{"formula": "FeCoNi2", "sg": "No. 123", "case": "+2% biaxial strain in the (001) plane", "xc": "DFT-HSE06", "magnetic moment per atom [μB per atom]": 1.6}
{"formula": "MnFe3Ni2Ge2", "sg": "No. 69", "xc": "DFT-PBEsol", "magnetic moment per atom [μB per atom]": 1.1}
{"formula": "SrMnCoAs2", "sg": "No. 22", "xc": "DFT-HSE06", "magnetic moment per atom [μB per atom]": 0.6}
{"formula": "KMnSe2", "sg": "No. 119", "xc": "r²SCAN+SOC", "magnetic moment per atom [μB per atom]": 1.0}
{"formula": "Ba2SrMnReO8", "sg": "No. 160", "xc": "DFT (LDA)", "magnetic moment per atom [μB per atom]": 0.2}
{"formula": "TaFeRu2", "sg": "No. 123", "xc": "DFT (LDA)", "magnetic moment per atom [μB per atom]": 0.4}
{"formula": "spinel nickel germanate", "case": "at 16 GPa", "xc": "DFT-r2SCAN", "magnetic moment per atom [μB per atom]": 0.6}
{"formula": "MnAlH6", "sg": "R-3", "xc": "PBEsol+SOC", "magnetic moment per atom [μB per atom]": 0.3}
{"formula": "Sr2MnO2Cl2", "sg": "No. 139", "case": "-0.8% uniaxial strain along [001]", "xc": "r²SCAN+rVV10", "magnetic moment per atom [μB per atom]": 0.7}
{"formula": "MnFeZn2", "sg": "No. 225", "xc": "DFT-HSE06", "magnetic moment per atom [μB per atom]": 1.7}
{"formula": "LaTi3", "sg": "No. 65", "case": "on the lattice of LaSc3", "xc": "DFT-PBEsol", "magnetic moment per atom [μB per atom]": 0.1}
{"formula": "NiSnF6", "sg": "R-3", "case": "-3% uniaxial strain along [0001], other dimensions held", "xc": "DFT-HSE06", "magnetic moment per atom [μB per atom]": 0.2}
{"formula": "Co4Al2InGe", "sg": "No. 47", "xc": "PBEsol+SOC", "magnetic moment per atom [μB per atom]": 0.2}
{"formula": "hexagonal Mn3Ge", "sg": "No. 194", "case": "-1.2% biaxial strain in the (11-20) plane", "xc": "DFT-r2SCAN", "magnetic moment per atom [μB per atom]": 2.5, "measured": "unstrained Mn3Ge (D0_22, I4/mmm): saturation moment per atom 0.23 μB (298 K, composition Mn3.4Ge)"}
{"formula": "D03 Fe3Ge", "case": "+3% biaxial strain in the (110) plane, other dimensions held", "xc": "DFT (LDA)", "magnetic moment per atom [μB per atom]": 1.4, "measured": "unstrained Fe3Ge (Fm-3m): saturation moment per atom 1.323 μB (saturation magnetisation)"}
{"formula": "MgFeO4", "sg": "No. 30", "case": "on the lattice of MgRuO4", "xc": "TM", "magnetic moment per atom [μB per atom]": 0.3}